{"compound": "monoclinic TiV₂O₆", "space_group": "C2/m", "method": "r2SCAN+U", "average volume per atom [Å3/atom]": 11.6}
{"compound": "beta-tellurium(VI) oxide(213̄1) surface", "method": "r2SCAN", "VBM depth below vacuum [eV]": 6.34}
{"compound": "orthorhombic gallium(II) oxide", "space_group": "Pbca", "method": "the learned potential PET-MAD, at its own relaxed structure and not DFT's", "V0 (MLIP-relaxed structure) [Å3/atom]": 14.32, "ML-potential energy of formation for structures optimised with the same potential [eV atom⁻¹]": -1.745, "formation energy with respect to competing phases, with relaxations and energies from the same ML interatomic potential [meV atom⁻¹]": -2}
{"compound": "monoclinic ordered HfZrMn₃In₀.₅Ga₀.₅", "space_group": "P2", "method": "r2SCAN", "magnetic moment [μB/atom]": 0.00}
{"compound": "orthorhombic Sc₂GaTiO₆", "space_group": "Ibca", "method": "r2SCAN+U", "maximum local moment m_max [Bohr magnetons]": 0.67, "μ0M [T]": 0.00, "energy of the lowest non-ferromagnetic order relative to the ferromagnetic state [meV per magnetic atom]": -10}
{"compound": "AlClF4", "space_group": "P21/c", "method": "GW (G₀W₀@r2SCAN)", "calculated bandgap energy [eV]": 7.71}
{"compound": "tetragonal tellurium(IV) oxide", "space_group": "I4̄2d", "method": "a learned potential, harmonic, on a structure that the potential relaxed and DFT didn't", "MLIP-predicted lowest ω_opt(Γ) (< 0 if imaginary) [1/cm]": -53, "highest zone-centre mode wavenumber from an ML force field neglecting LO/TO splitting [1/cm]": 740, "lowest phonon frequency at cell-doubling wavevectors from a machine-learning potential (negative if imaginary) [1/cm]": -72, "most negative phonon frequency (MLIP, 0 if no imaginary modes) [1/cm]": -72, "maximum phonon frequency (machine-learning potential) [1/cm]": 799, "experiment": "TeO2 (P43212): highest zone-centre phonon = 786 cm⁻¹ (single crystal, 85 K, Raman scattering)"}
{"compound": "NiPdO3", "space_group": "C2/m", "method": "r2SCAN+U", "average volume per atom [Å3/atom]": 11.2}
{"compound": "triclinic Cu₃ScO₃", "space_group": "P1̄", "method": "r2SCAN+rVV10", "average volume per atom [Å3/atom]": 12.8}
{"compound": "Mg2WFe", "space_group": "P4/nmm", "method": "r2SCAN", "formation energy per atom [eV atom⁻¹]": 0.05}
{"compound": "Cd3TeO5", "space_group": "P-1", "method": "r2SCAN+rVV10", "magnetic moment [μB/atom]": 0.00}
{"compound": "orthorhombic NbVO₅", "space_group": "Pnma", "method": "the RPA on two polymorphs", "change in the energy above the starting phase on going from DFT to RPA [meV atom⁻¹]": 0.0, "RPA energy relative to the starting structure [meV atom⁻¹]": 0.0, "additional stabilization from the RPA relative to the starting structure [meV atom⁻¹]": 0.0}